Simulation summary

Na₂SiB₂O₆ in R3̄ was studied in r2SCAN+rVV10, where its mass density equals 3.19 g cm⁻³ and its atomisation energy per atom equals 5.93 eV/atom.

MgCs₃H₅ in I4/mcm was studied in G0W0@HSE06, where its lowest direct QP gap from one-shot GW starting from HSE06 equals 5.22 eV and its difference between the lowest direct and fundamental band gaps (E_dir − E_g) from G₀W₀ on top of HSE06 equals 0.00 eV.

Within HSE06, BeCuBSe₃ in C222 (treated as non-magnetic) is found to have a formation energy from the elements of -0.40 eV/atom.

Within r2SCAN+U, MnLiSi₂O₆ in C2/c is found to have a maximum local magnetic moment of 3.30 μ_B, a magnetic polarization J of 0.00 T and a magnetic energy difference ΔE = E_other − E_FM (lowest-energy other order) of -1 meV per magnetic atom.

Within r2SCAN+U, TiMnY₂O₆ in P2₁/c is found to have a volume of 11.7 Å3/atom.

VOsNa₂O₆ in P2₁/c was studied in r2SCAN, where its magnetic moment equals 0.00 μB per atom.

Within r2SCAN+rVV10, yttrium iodide (YI₃) in R3̄ is found to have a volume of 42.2 Å3/atom. In the lab, it shows a volume of 42.23 Å³/atom (293 K, diffraction).

double perovskite ReCoSr₂O₆ was studied in r2SCAN, where its maximum local magnetic moment equals 2.42 μ_B, its magnetic polarization J equals 0.00 T and its magnetic energy difference ΔE = E_other − E_FM (lowest-energy other order) equals -12 meV per magnetic atom.

Within r2SCAN, titanium(IV) nitride (Ti₃N₄) in C2/m is found to have a mass density of 4.46 g cm⁻³, a signed distance to the hull of all other phases (positive above) of 28 meV per atom and an atomisation energy per atom of 6.38 eV/atom.

Within PBE, Ni₉P₈ in Fm3̄m is found to have a volume of 14.3 Å3/atom.

Nb3Si2 in P4/mbm was studied in r2SCAN, where its incompressibility equals 203 GPa.

MnLiF₄ in P1 was studied in r2SCAN+U, where its volume equals 19.0 Å3/atom.

Within r2SCAN, Zn₈Ru₉Ce₂ in R3̄m is found to have a volume of 16.2 Å3/atom.

Within r2SCAN+rVV10, Ag₃RbTe₂ in P1̄ is found to have an incompressibility of 31 GPa.

AlCuBa₂S₄ in Fddd was studied in HSE06, where its volume equals 24.8 Å3/atom.

Within r2SCAN, NiBe7C2 in I4/mmm (no spin) is found to have an incompressibility of 179 GPa.

AgHgSBr in P4/mmm was studied in r2SCAN+rVV10, where its volume equals 26.4 Å3/atom. As measured, AgHgSBr (Pmma) has a volume of 26.49 Å³/atom (diffraction).

Within r2SCAN, Re₂HfBa₃O₉ in P4/mmm is found to have a maximum local magnetic moment of 1.18 μ_B and a magnetic polarization J of 0.28 T.

Hg2CmF7 in Aem2 was studied in r2SCAN, where its computed smallest direct gap equals 1.23 eV.

FeCsO₂ in Ima2 was studied in r2SCAN+U, where its maximum local magnetic moment equals 3.66 μ_B and its magnetic energy difference ΔE = E_other − E_FM (lowest-energy other order) equals -356 meV per magnetic atom. When FeCsO2 (Pbca) is measured, the ordered moment is 3.9 μB (for Fe, neutron powder diffraction).

BiLa₄O₄Br in C2/m was studied in r2SCAN+rVV10, where its formation energy from the elements equals -3.17 eV/atom.

ReNbSi in Ima2 was studied in r2SCAN, where its mass density equals 11.36 g cm⁻³, its signed distance to the hull of all other phases (positive above) equals -90 meV per atom, its atomisation energy per atom equals 6.79 eV/atom and its Fermi-level density of states equals 0.43 per eV per atom.

Within HSEsol, lithium calcium germanate (Li₂CaGeO₄) in I4̄2m is found to have a magnetic moment of 0.00 μB per atom.

AgRbBr₄ in P2₁/c was studied in HSE06, where its computed smallest direct gap equals 1.61 eV.